First-principles data

## RhNiAuZn (space group F-43m)
PBEsol results
formation energy: -0.1 eV/atom

## KLiNb2O6 (space group R32, no. 155)
PBEsol results
formation energy: -2.6 eV/atom

## Ba2O6TiZr (space group P4/mmm, no. 123)
RPBE results
remark: doubtful: it includes the strain energy of another functional's geometry
formation energy: -3.0 eV/atom

## Cr2Mg4O7 (space group Cmce, no. 64)
PBE+U results
formation energy: -2.6 eV/atom

## CrLaNaO4 (space group P4/nmm, no. 129)
PBE+U results
formation energy: -2.7 eV/atom

## AuInSn3 (space group Cc, no. 9)
PET-MAD-S 1.6 (machine-learned potential) results
formation energy: 0.0 eV/atom

## MoTi (space group Cmmm, no. 65)
PET-MAD-S 1.6 (machine-learned potential) results
formation energy: -0.1 eV/atom

## S4VW (space group P-6m2, no. 187)
PBEsol results
remark: doubtful: it includes the strain energy of another functional's geometry
formation energy: -1.0 eV/atom

## CuGa2InO4 (space group P-6m2, no. 187)
PBEsol results
formation energy: -1.5 eV/atom

## fluorite-type Al2Au
PBE results
formation energy: -0.4 eV/atom
lab value: formation enthalpy -0.437 eV/atom (298 K)

## PtPd4NiSi3 (space group Pm)
r²SCAN results
remark: doubtful: it includes the strain energy of another functional's geometry
formation energy: -0.6 eV/atom

## PbSSeSn (space group Pmm2, no. 25)
PBEsol results
formation energy: -0.5 eV/atom

## As2Ga3InP2 (space group Amm2, no. 38)
r²SCAN results
remark: doubtful: it includes the strain energy of another functional's geometry
formation energy: -0.4 eV/atom

## AlCdSi2Sr (space group P3m1, no. 156)
MACE-MPA-0 (machine-learned potential) results
formation energy: -0.2 eV/atom

## CsLiH2O2 (space group Pm)
r²SCAN+D3(BJ) results
remark: doubtful: it includes the strain energy of another functional's geometry
formation energy: -1.5 eV/atom

## SSe2Zn3 (space group I-4m2, no. 119)
PBE results
formation energy: -0.7 eV/atom

## lutetium monosulfide (space group F-43m, no. 216)
r²SCAN results
formation energy: -1.7 eV/atom
lab value: LuS (Fm-3m): formation enthalpy -416.6 kJ/mol (powder, 298 K, Knudsen effusion mass spectrometry with Gibbs-Duhem integration)

## Sb2SnTe4 (space group I-4m2, no. 119)
revTPSS results
remark: doubtful: it includes the strain energy of another functional's geometry
formation energy: -0.1 eV/atom
lab value: Sb2SnTe4 (R-3m): formation enthalpy -140.4 kJ/mol (298 K, EMF)

## Ge2HfTiO6 (space group Amm2)
r²SCAN results
formation energy: -2.5 eV/atom

## S5Se3Ta2W2 (space group Cm, no. 8)
r²SCAN results
remark: doubtful: it includes the strain energy of another functional's geometry
formation energy: -0.9 eV/atom

## ordered PbS0.4Te0.6 (space group I4/mmm, no. 139)
PET-MAD-S 1.6 (machine-learned potential) results
formation energy: -0.5 eV/atom

## CsF3Mo (space group Pm-3m, no. 221)
PBEsol results
formation energy: -1.8 eV/atom

## Au3Co3Sn2 (space group Amm2, no. 38)
PBEsol results
formation energy: 0.2 eV/atom

## Hf2CoNi3Si4 (space group C222)
MACE-MPA-0 (machine-learned potential) results
formation energy: -0.8 eV/atom